Computed values

r2SCAN predicts that Nb₆GaGe [Pm-3] has an enthalpy of formation of -0.29 eV atom⁻¹.
rVV10 predicts that a (100)-oriented cobalt monoboride surface [Pnma] (12.7 Å thick film) (remark: doubtful) has a DOS near E_F (about ±0.2 eV) of 0.509 states/eV per atom.
PBEsol predicts that Al substituting for Zn in Mg3Zn2O5 [C2/m] (1 in 6) has a ΔE_sub of -1.42 eV.
PBE+D3(BJ) predicts that ordered In₀.₅Ga₀.₅Se [Cm] (remark: doubtful) has a unit cell dimension c of 14.19 Å.
AM05 predicts that HfSnO4 [I41/amd] has a computed energy band gap of 2.41 eV.
r2SCAN gives niobium arsenide [I4₁md] an a-axis length of 3.458 Å, a unit cell dimension c of 11.76 Å, a density of 7.929 g/cm^3, an average nearest-neighbour interatomic distance of 2.623 Å and an avg. distance from As to its 6 NNs of 2.627 Å. Experiment gives it a = 3.45, c = 11.671 Å (single crystal, 295 K, single-crystal X-ray diffraction) and a density of 7.93 g/cm³ (tetragonal).
MS2 predicts that a neutral Ga interstitial (Gaᵢ) in InGaPAs [R3m] (biaxially strained by +1.5% in the (0001) plane (ordered-cell indices), supercell of 28 atoms) has a computed maximum gap around the Fermi energy of 0.676 eV and a computed energy separation between the highest filled and lowest empty states of 0.000 eV.
PBE gives Fe2CoPd [P4/mmm] a DOS near E_F (about ±0.2 eV) of 0.665 states/eV per atom, an average electron speed at the Fermi level of 3.588 10⁵ m/s, a spin polarization around the Fermi energy of -58.95 % and a maximum site-projected spin moment of 2.896 Bohr magnetons.
PBEsol predicts that ordered AlAs₀.₅Sb₀.₅ [P3m1] (remark: doubtful: it includes the strain energy of another functional's geometry) has an enthalpy of formation of -0.23 eV atom⁻¹.
PBEsol gives TaWN₂ [P3m1] a DOS near E_F (about ±0.2 eV) of 0.757 states/eV per atom and an average electron speed at the Fermi level of 2.740 10⁵ m/s.
r2SCAN predicts that a (001)-oriented Co₃Cu₂ surface [Immm] (19.0 Å thick film) has a work function φ of 4.50 eV.
PBEsol gives HgZnSiSe₄ [I-4] a computed maximum gap around the Fermi energy of 1.040 eV and a computed energy separation between the highest filled and lowest empty states of 1.040 eV.